Computed values

Within LDA, Al7As4Sb3 (R3m, rhombohedral) is found to have an electron band mass of 0.10 m0.
Within HSE12s, ZnN6 (P21/c) is found to have a theoretical direct gap Eg,dir of 5.477 eV.
Within rVV10, PdTa2S4Se2 (C2/m, monoclinic) (remark: without LO-TO splitting) is found to have an ω_max(Γ) of 353 cm⁻¹.
Within r²SCAN, Sr2OIBr (Ima2, orthorhombic) is found to have a highest phonon frequency at q = 0 for the cell used in the calculation of 468.2 cm⁻¹ and a formation energy referenced to the Ibam phases of Sr2OI2 and Sr2OBr2 of 8.184 meV per atom.
Within r²SCAN, BaMgPd2Zn2 (P-3m1) is found to have an average volume per atom of 21.5 Å³/atom.
Within HSE06, CdPbS2 (R3m, rhombohedral) is found to have a crystal density of 5.315 g/cm³, a ⟨dNN⟩ of 2.641 angstrom, an a-axis lattice constant of 4.209 angstrom, a unit-cell parameter c of 46.88 angstrom and a ⟨dNN⟩ (Pb site, 4-fold coordination) of 2.858 angstrom.
CsCaI3 (Cmcm, orthorhombic) (in the CsPbI3 lattice) was studied in r²SCAN, where its theoretical bandgap energy equals 4.02 eV.
Within r²SCAN, α-Mg2C3 (sheared by +6.75% between the [001] and [010] axes) is found to have a static dielectric constant ε0 of 10.3.
Within TASK, Ga3YN4 (R3m, rhombohedral) is found to have a theoretical direct gap Eg,dir of 2.545 eV.
wurtzite-stannite Cu2CdSiSe4 (sheared by +4.5% between the [100] and [001] axes) was studied in TASK, where its theoretical direct gap Eg,dir equals 1.382 eV.
LiBeAs (P63mc, hexagonal) was studied in r²SCAN, where its average volume per atom equals 13.4 Å³/atom. In experiments on LiBeAs (P4/nmm), the volume is 14.57 Å³/atom (diffraction).
galena (PbS) (Fm-3m) (-2% biaxial strain in the (111) plane) was studied in PBEsol (remark: without LO-TO splitting), where its ω_max(Γ) equals 89 cm⁻¹. As measured, unstrained PbS (Fm-3m) has a highest zone-centre phonon of 65 cm⁻¹ (at 300 K).
Within HSE06, RbNaZn2P2 (P4mm, tetragonal) is found to have a theoretical direct gap Eg,dir of 1.262 eV.
Within optPBE-vdW, Ba4LiZn (P4/mmm) is found to have a heat of formation of -0.08 eV/atom.
Hf4ZnGeC2 (P-6m2, hexagonal) was studied in PET-OMAD-S (machine-learned potential) (remark: without LO-TO splitting), where its ω_max(Γ) equals 595 cm⁻¹.
Within r²SCAN, WNb (Fd-3m, cubic) is found to have an average volume per atom of 16.7 Å³/atom.
Ni4InAl3 (P4/mmm, tetragonal) was studied in r²SCAN, where its ab-plane electron-phonon resistivity at 300 K equals 6.708 uOhm cm, its ρc (phonon-limited, 300 K) equals 9.551 uOhm cm, its electron-phonon coupling strength λ equals 0.316 and its 300 K electron mean free path equals 16.07 nm.
SrTaP2O8 (C2/m, monoclinic) ((001) biaxial strain, ε = +1%) was studied in PBEsol, where its average volume per atom equals 13.6 Å³/atom.
Sc6RuP2 (P-62m, hexagonal) was studied in HSE06, where its DOS near EF (about ±0.2 eV) equals 0.880 states/eV per atom.
Within HSE06, Ti3Cu2 (I4/mmm, tetragonal) is found to have an average volume per atom of 14.9 Å³/atom.
half-Heusler ZrCoAs ((001) biaxial strain, ε = +1.2%) was studied in PET-OMat-S (machine-learned potential), where its strain energy equals 4.052 meV per atom and its ⟨σ∥⟩ (tension positive) equals 3.254 GPa.
Within SCAN, BaSrCdSb2 (Cm, monoclinic) (remark: doubtful: it includes the strain energy of another functional's geometry) is found to have a heat of formation of -0.98 eV/atom.
Li3O (P-31m, trigonal) was studied in PBEsol, where its DOS near EF (about ±0.2 eV) equals 0.119 states/eV per atom.
CoAl2 (I4/mmm, tetragonal) was studied in r²SCAN, where its average volume per atom equals 12.5 Å³/atom.
MoAgNi2 (I-4m2) was studied in LDA (remark: doubtful: it includes the strain energy of another functional's geometry), where its heat of formation equals 0.33 eV/atom.
Ni4Al3Ge (Im-3m, cubic) was studied in r2SCAN+rVV10, where its DOS near EF (about ±0.4 eV) equals 0.355 states/eV per atom and its formation energy referenced to the Pm-3m phases of NiAl and NiGe equals -25.51 meV per atom.
La3ZnIn2 (P4/mmm) was studied in PBEsol, where its DOS near EF (about ±0.2 eV) equals 0.869 states/eV per atom, its VRH shear modulus G equals 23.13 GPa, its VRH Young's modulus equals 60.45 GPa, its C11 equals 67.08 GPa, its C12 equals 40.28 GPa and its C13 equals 47.09 GPa.
PtI2Br2 (P2/m) was studied in rVV10, where its bulk modulus equals 28 GPa.
Within GW (G0W0 from PBE), In5Ga2P5As2 (R3m, rhombohedral) (at 2 GPa) is found to have a theoretical bandgap energy of 0.97 eV.
Hf2ZrTe3H6 (Cm) was studied in r²SCAN (remark: doubtful), where its electron band mass equals 0.30 m0.
Hg4SSe2Te (Pmm2, orthorhombic) was studied in MACE-MPA-0 (machine-learned potential), where its average volume per atom equals 31.5 Å³/atom.
Ca2AlSi (Amm2, orthorhombic) was studied in PBEsol, where its heat of formation equals -0.43 eV/atom.